DFT results

compound & space group & experiment & functional & result \\
\hline
cubic CsPbCl3 & Pm-3m & a = 5.605 Å (diffraction) & SCAN & cell length a 5.649 Å \\
TlSe-type TlInTe2 & - & a = 8.494 Å & revTPSS & cell length a 8.467 Å; c 7.176 Å \\
α-As2Te3 & C2/m & a = 14.4 Å (300 K, on the paper's own axes) & PBEsol & cell length a 14.144 Å; b 4.024 Å; c 9.757 Å; interaxial angle β 96.15 degrees \\
KYbSiS4 & P21 & a = 6.316, b = 6.557, c = 8.571 Å (single crystal, 298 K, single-crystal X-ray diffraction, on the paper's own axes) & PBE & cell length a 6.483 Å; b 6.636 Å; c 8.690 Å; interaxial angle β 107.20 degrees \\
K2Te & Fm-3m & a = 8.15 Å (fluorite, X-ray diffraction) & B3LYP & cell length a 8.282 Å \\
NdVO4 & I41/amd & a = 7.331, c = 6.436 Å (powder) & PBEsol & cell length a 7.333 Å; c 6.387 Å \\
Mn5Si3O12 & Ia-3d & a = 11.85 Å (diffraction) & vdW-DF3-opt2 & cell length a 11.804 Å \\
cubanite (CuFe2S3) & Pnma & a = 6.231, b = 11.117, c = 6.467 Å (single crystal, 293 K, single-crystal X-ray diffraction, on the paper's own axes) & RPBE & cell length a 6.334 Å; b 11.137 Å; c 6.472 Å \\
CdO & Fm-3m & a = 4.695 Å (cubic) & r²SCANh & cell length a 4.692 Å \\
α-MoSi2 & I4/mmm & a = 3.202 Å & LDA & cell length a 3.174 Å; c 7.777 Å \\
orthorhombic LaInO3 & Pnma & a = 5.938, b = 8.214, c = 5.723 Å (295 K, X-ray diffraction, on the paper's own axes) & BEEF-vdW & cell length a 6.027 Å; b 8.365 Å; c 5.798 Å \\
Ba4B11O20F & Cmc21 & a = 18.811, b = 10.715, c = 8.603 Å (296 K, diffraction, on the paper's own axes) & rev-vdW-DF2 & cell length a 18.895 Å; b 10.696 Å; c 8.633 Å \\
Ni3TeO6 & R3 & a = 5.109, c = 13.767 Å (292 K, diffraction) & BEEF-vdW & cell length a 5.181 Å; c 14.020 Å \\
KAg2PS4 & I-42m & a = 6.598, c = 8.155 Å (single crystal, 293 K, single-crystal X-ray diffraction) & HSE06+D3 & cell length a 6.578 Å; c 7.967 Å \\
α-MnS & Fm-3m & a = 5.223 Å (α, B1, above Néel temperature) & r²SCAN+D4 & cell length a 5.144 Å \\
In4(P2S6)3 & P21/c & - & SCAN & cell length a 7.016 Å; b 10.577 Å; c 18.334 Å; interaxial angle β 106.94 degrees \\
perovskite KZnF3 & - & a = 4.06 Å (perovskite, cubic or pseudocubic cell) & HSE06+D3 & cell length a 4.041 Å \\
Ca3ZrSi2O9 & P21/c & - & PBE+D3 & cell length a 7.377 Å; b 10.202 Å; c 10.423 Å; interaxial angle β 91.09 degrees \\
Nb3Ir & Pm-3n & a = 5.133 Å (A15) & r²SCAN+D3 & cell length a 5.124 Å \\
zircon-type YbVO4 & - & a = 7.043, c = 6.247 Å (powder) & AM05 & cell length a 7.072 Å; c 6.212 Å \\
alpha-SrSiO3 & C2/c & a = 12.305, b = 7.129, c = 10.861 Å (single crystal, single-crystal diffraction, on the paper's own axes) & r²SCAN+D4 & cell length a 12.301 Å; b 7.126 Å; c 10.874 Å; interaxial angle β 111.57 degrees \\
RbBa2P5O15 & Pc & - & AM05 & cell length a 8.773 Å; b 7.403 Å; c 14.056 Å; interaxial angle β 128.63 degrees \\
monoclinic Cu2GeS3 & Cc & a = 5.3 Å (on the paper's own axes) & optB88-vdW & cell length a 6.495 Å; b 11.332 Å; c 6.536 Å; interaxial angle β 109.07 degrees \\
hexagonal MnAs & - & a = 3.72 Å (hP4) & OFR2 & cell length a 3.663 Å; c 5.439 Å \\